According to GW (G0W0 from r2SCAN), baddeleyite-type TiO2 [P21/c] has a calculated band gap of 3.76 eV. In experiments on TiO2 (anatase, I41/amd), the band gap is 3.3 eV (powder, UV-vis diffuse reflectance).
At the PBEsol level, GaGeMn [P4/nmm, #129] shows a lattice constant a of 3.879 Å, a lattice constant c of 5.752 Å, a density of 7.569 g/cm³, a mean distance to the nearest neighbour of 2.488 Å, a shortest distance from Ge to its first shell of neighbours of 2.478 Å and a longest distance from Ge to its first shell of neighbours of 2.745 Å. In the lab, it shows a = 3.963, c = 5.895 Å (Cu2Sb type).
According to TASK, As3CsHg2Mg2 [Pmmm, #47] has a hole mass (harmonic mean over directions) of 0.449 m_e.
At the HSE06 level, Ba3O7Sn2 [Cmmm, #65] (-2.4% biaxial (100) strain at constant perpendicular cell length) shows a calculated band gap of 3.70 eV.
According to revTPSS, Co3CuNb2 [R-3m, #166] ((10-10) in-plane biaxial strain of +1%) has a calculated band gap of 0.00 eV.
According to r2SCAN, Rh4CuAl3 [Pmmm] (at 4.5 GPa) has a volume of 12.8 Å³/atom.
At the r2SCAN level, AlCs2H5 [P4/mmm, #123] shows a hole mass (harmonic mean over directions) of 1.048 m_e.
According to LAK, ordered Cu2ZnSi0.5Ge0.5S4 [Amm2, #38] (remark: doubtful: it includes the strain energy of another functional's geometry) has a formation energy of -0.70 eV/atom.
At the MS1 level, Ir4MgZnAl2 [I4/mmm] shows a density of states within about 0.2 eV of the Fermi level of 0.317 states/eV per atom.
At the EAM (force field) level, AgCuNiPtTi4 [Pmm2, #25] (remark: doubtful: it relaxed to a cell whose proportions differ from the given one's by over 8%; without LO-TO splitting) shows a highest zone-center phonon of 287 cm-1.
According to HSE06+D3, perchlorobenzene [P2_1/c, #14] ((100) in-plane biaxial strain of +1%) has a longest distance from C to its first shell of neighbours of 1.397 Å and a strain normal to the (100) plane of -0.883 %.
According to PBEsol, Hg5Ta [P4/mmm, #123] (constrained to the TaAu5 lattice) has a mean distance to the nearest neighbour of 2.859 Å and a mean distance from the Hg site to its 12 nearest neighbours of 2.893 Å.
At the MACE-MPA-0 (machine-learned potential) level, IrO6PRb [P312, #149] shows a formation energy of -1.54 eV/atom.
According to r2SCAN, Na4AuI5 [R-3m] has a hole mass (harmonic mean over directions) of 0.967 m_e.
According to LDA, WMoCo6 [P-6m2] has a density of states within about 0.2 eV of the Fermi level of 0.939 states/eV per atom, a spin polarisation near the Fermi level of 0.78 % and a largest spin moment on one atom of 0.254 μB.
At the PBEsol level, Ge3PbSe2Sn4Te6 [Pm, #6] shows a volume of 28.4 Å³/atom.
According to MACE-MPA-0 (machine-learned potential), BIn2N7Sc4 [I4mm, #107] (remark: without LO-TO splitting) has a highest zone-center phonon of 1082 cm-1.
At the PBEsol level, AgIr6Ni [P4/mmm, #123] (constrained to the PtAgIr6 lattice) shows a bulk modulus of 265 GPa.
According to revTPSS, Ag2GaIn6 [P-3m1, #164] has a density of states within about 0.2 eV of the Fermi level of 0.383 states/eV per atom.
At the PBEsol level, ordered YCo2Si0.5Ge0.5 [Amm2, #38] ((100)-layered antiferromagnetic order) shows a density of states within about 0.4 eV of the Fermi level of 0.738 states/eV per atom, a spin polarisation near the Fermi level of -8.97 %, a largest spin moment on one atom of 0.295 μB and an energy relative to the ferromagnetic start of 0.02 meV per Co atom.
At the r2SCAN level, InRh2Ti2 [P4/mbm, #127] shows a formation energy of -0.69 eV/atom.
At the SCAN level, CuPt5 [P4/mmm, #123] (remark: doubtful: it includes the strain energy of another functional's geometry) shows a formation energy of -0.05 eV/atom.
According to PBEsol, CaFe2Si2 [I4/mmm, #139] has a lattice constant a of 3.886 Å, a lattice constant c of 9.847 Å, a density of 4.645 g/cm³, a mean distance to the nearest neighbour of 2.418 Å, a shortest distance from Fe to its first shell of neighbours of 2.263 Å and a longest distance from Fe to its first shell of neighbours of 2.263 Å. As measured, CaFe2Si2 (I4/mmm) has a = 3.939 Å (powder X-ray diffraction).
According to HSE06, Cd2OSe [I-42d, #122] has a calculated band gap of 0.86 eV.
According to PBEsol, yttrium monosulphide [F-43m, #216] has a formation energy of -1.66 eV/atom.
According to rSCAN, FePbGe [Ima2] has a density of states within about 0.4 eV of the Fermi level of 0.627 states/eV per atom, a spin polarisation near the Fermi level of -34.20 % and a largest spin moment on one atom of 2.792 μB.
According to SevenNet-l3i5 (machine-learned potential), Co2CuIr2Ru2 [Pm, #6] has a lowest optical phonon at the zone centre (negative if imaginary) of 25.76 cm⁻¹.
According to r2SCAN, HfNb2P [Cmcm] (at 15 GPa) has a longest distance from Hf to its first shell of neighbours of 3.418 Å and a change in volume of -6.887 %.
According to r2SCAN, ordered Sc0.75In0.25N [C2/c, #15] ((001) in-plane biaxial strain of +1.5%) has a lattice constant a of 11.29 Å, a lattice constant b of 6.536 Å, a lattice constant c of 5.555 Å, a density of 5.266 g/cm³, a mean distance to the nearest neighbour of 2.249 Å and a shortest distance from N to its first shell of neighbours of 2.224 Å.
At the SevenNet-0 (machine-learned potential) level, Co2Ga3 [P-3m1, #164] shows a shear modulus (Hill average) of 42.03 GPa, a Young's modulus (Hill average) of 113.4 GPa, an elastic constant C11 of 178.1 GPa, an elastic constant C12 of 101.0 GPa, an elastic constant C13 of 81.05 GPa and an elastic constant C33 of 252.9 GPa.
According to PBEsol, EuGa2Zn [Cmcm, #63] has a volume of 19.1 Å³/atom.
At the PBEsol level, ordered Ta1.5Nb0.5Mo [P4/mmm, #123] shows a calculated band gap of 0.00 eV.